Simulation summary

At the PBEsol+U level, V2MoO8 (Cmm2) shows an electron effective mass m* of 0.95 m0. According to DFT-PBEsol, Y4AsSb2Se (P2/m) has a softest optical mode frequency at q = 0 (negative if unstable) of 73.78 cm⁻¹. According to DFT (LDA), CoRuBr6 (C2/m) has a net magnetic moment μ of 0.3 μ_B/atom. According to LAK, PbAl2O4 (P21/m) has an electron effective mass m* of 0.88 m0. According to DFT-PBEsol, CsSn2Br5 (I4/mcm) (uniaxial [110] strain of +3%) has a calculated smallest direct gap of 2.497 eV. Experimentally, unstrained CsSn2Br5 (I4/mcm) has an optical gap of 3.3 eV (powder, diffuse reflectance). At the AK13 level, Zn2Sb2O7 (C2/m) (uniaxial [001] strain of +2.4%) shows a calculated energy gap of 2.7 eV. According to DFT-HSE06, LiHoO2 (R-3m) has a net magnetic moment μ of 1.0 μ_B/atom. At the DFT-PBEsol level, MoGe2 (P6222) shows a C44 of 109.4 GPa, an isotropic Poisson ratio (VRH) of 0.237, a longitudinal sound velocity vl (polycrystalline) of 6.075 km/s, a transverse elastic wave velocity in the polycrystal of 3.567 km/s and a Debye temperature from elastic constants of 479.1 K. At the DFT-r2SCAN level, IrRhZnAl (P42/mmc) shows a volume per atom of 13 Å3/atom. According to DFT-PBEsol, In4GaSb5 (I-4) has a volume per atom of 33 Å3/atom. According to HSE06@PBE, Au3AsSe3 (R3c) has a calculated smallest direct gap of 1.889 eV. According to PET-OMat-S (machine-learned potential), AuPTe (Cm) (uniaxial [010] strain of -2.4%) (remark: doubtful: it relaxed to a cell whose proportions differ from the given one's by over 8%) has a strain energy of 3.857 meV per atom and a σ_uniaxial (tensile > 0) of -2.122 GPa.